First-principles data

crystal  space group  system  theory  remark  result  expt.
InAlO3  #155  fixed InGaO3 cell  DFT (PBEsol)  doubtful  hole mass (harmonic mean over directions) 1.892 m_e  -
SrTi2SnO6  #155  -  DFT (PBE)  -  hole mass (harmonic mean over directions) 1.057 m_e  -
Mg2TiGeO6  #146  -  DFT (LDA)  doubtful: the differences between the cells may be largely numerical noise or rounding  hole mass (harmonic mean over directions) 1.557 m_e  -
pre-perovskite PbTiO3  -  -  DFT (PBE)  -  hole mass (harmonic mean over directions) 1.231 m_e  -
R-MnO2  -  -  revTPSS  -  hole mass (harmonic mean over directions) 1.919 m_e; largest spin moment on one atom 2.669 μB  MnO2 (P42/mnm): ordered moment 2.34 μB (for Mn)
S  #154  (0001) in-plane biaxial strain of +1.5%  r2SCAN+D3(BJ)  -  hole mass (harmonic mean over directions) 1.508 m_e; energy relative to the unstrained cell 0.546 meV/atom; mean in-plane stress, positive in tension 0.355 GPa  -
ordered Sc0.875In0.125N  #12  (010) in-plane biaxial strain of -1%  r2SCAN+D3(BJ)-ATM  -  hole mass (harmonic mean over directions) 0.429 m_e; energy relative to the unstrained cell 3.536 meV/atom; mean in-plane stress, positive in tension -5.008 GPa  -
InSc5N6  #8  -  DFT (PBEsol)  -  hole mass (harmonic mean over directions) 0.432 m_e  -
ordered W0.75Mo0.25S3  #75  -  DFT (PBEsol)  -  hole mass (harmonic mean over directions) 2.219 m_e  -
TiSiO4  #31  -  DFT (PBEsol)  -  hole mass (harmonic mean over directions) 1.681 m_e  -
MgZn2O3  #36  uniaxial strain ∥ [010]: -1%  DFT (PBEsol)  doubtful  hole mass (harmonic mean over directions) 0.797 m_e  -
Ba3W2O9  #167  +1.5% shear deformation between [1-100] and [0001]  DFT (LDA)  -  hole mass (harmonic mean over directions) 3.323 m_e; energy relative to the unstrained cell 0.197 meV/atom; shear stress 0.317 GPa  -
Y2Al3BN6  P3m1  on the lattice of Sc2Al3BN6  RPBE  -  hole mass (harmonic mean over directions) 0.786 m_e  -
PbCd2SeTe2  Imm2  -  mBJ  doubtful  hole mass (harmonic mean over directions) 0.863 m_e  -
NaOH  #160  +0.75% shear deformation between [0001] and [11-20]  mBJ  doubtful  hole mass (harmonic mean over directions) 2.658 m_e  -
LiAgIn2S4  #82  -  DFT (PBEsol)  -  hole mass (harmonic mean over directions) 0.452 m_e; shear modulus (Hill average) 16.05 GPa; Young's modulus (Hill average) 43.37 GPa; elastic constant C11 59.75 GPa; elastic constant C12 41.56 GPa  -
ordered YBiSe1.5Te1.5  #8  (100) in-plane biaxial strain of -3%  r2SCAN+D3(BJ)  -  hole mass (harmonic mean over directions) 0.544 m_e; energy relative to the unstrained cell 15.94 meV/atom; mean in-plane stress, positive in tension -2.781 GPa  -
ordered Ba0.5Ca0.5SnO3  #123  -  DFT (PBE)  doubtful  hole mass (harmonic mean over directions) 1.073 m_e  -
ordered AlAs0.6Sb0.4  #44  fixed Ga5As3Sb2 cell  DFT (PBE)  -  hole mass (harmonic mean over directions) 0.314 m_e  -
Sb2AlFeO6  #25  -  DFT (PBE)  not the ground state  hole mass (harmonic mean over directions) 0.406 m_e; largest spin moment on one atom 4.148 μB  -
TiSi3C4  #156  -  GFN1-xTB (tight binding)  -  hole mass (harmonic mean over directions) 1.326 m_e; shear modulus (Hill average) 88.89 GPa; Young's modulus (Hill average) 230.5 GPa; elastic constant C11 355.8 GPa; elastic constant C12 132.0 GPa  -
PbSnTi2O6  #123  -  mBJ  -  hole mass (harmonic mean over directions) 0.446 m_e  -
InAl5N6  #156  fixed InGa5N6 cell  TPSS  -  hole mass (harmonic mean over directions) 0.706 m_e  -
K5Sr2P3  Fmmm  -  DFT (PBE)  -  hole mass (harmonic mean over directions) 0.630 m_e  -
α-quartz SiO2  #154  at 4 GPa  DFT (PBEsol)  doubtful  hole mass (harmonic mean over directions) 3.213 m_e  -
YAlN2  P3m1  -  DFT (PBE)  -  hole mass (harmonic mean over directions) 1.653 m_e  -
BeCd3S2Se2  #156  under biaxial strain of +1% in the (11-20) plane, other dimensions fixed  GLLB-SC  -  hole mass (harmonic mean over directions) 0.482 m_e  -
ordered Cd0.8Zn0.2Te  #160  -  AM05  -  hole mass (harmonic mean over directions) 0.158 m_e  -
ordered In0.25Ga0.5Al0.25As  #115  -  DFT (r2SCAN)  -  hole mass (harmonic mean over directions) 0.136 m_e  -
HgZn5Se6  Pm  -1% biaxial strain in the (001) plane  DFT (PBEsol)  -  hole mass (harmonic mean over directions) 0.180 m_e; energy relative to the unstrained cell 1.919 meV/atom; mean in-plane stress, positive in tension -1.216 GPa  -
ordered KCl0.75Br0.25  #47  (010) in-plane biaxial strain of +2.4%  DFT (PBE)  -  hole mass (harmonic mean over directions) 1.011 m_e  -
CsLuC2O6  #15  uniaxial strain ∥ [100]: -1%  r2SCAN+D4  doubtful  hole mass (harmonic mean over directions) 2.941 m_e  -